Simulation summary

Task: estimate the PBE0 result for zinc blende cadmium monosulfide.
Answer: calculated direct gap E_g,dir 2.832 eV
Measurements on it find a band gap of 2.4 eV (sphalerite).

Task: estimate the HSE06@PBE result for B2NP (#122) ((110) plane strained biaxially by +1.5%, remaining dimensions unchanged).
Answer: calculated electronic band gap 3.3 eV

Q: What does DFT (r2SCAN) give for rhombohedral perovskite potassium metaniobate (+1% [0001] uniaxial strain)?
A: The calculated direct gap E_g,dir is 3.518 eV.

Task: estimate the GFN1-xTB (tight binding) result for white tin (elemental tin) (biaxial ε_∥ = +4.5%, (001) plane).
Answer: atomic volume 24 Å^3/atom
Experiment gives unstrained Sn (I41/amd) a volume of 27.05 Å³/atom (diffraction).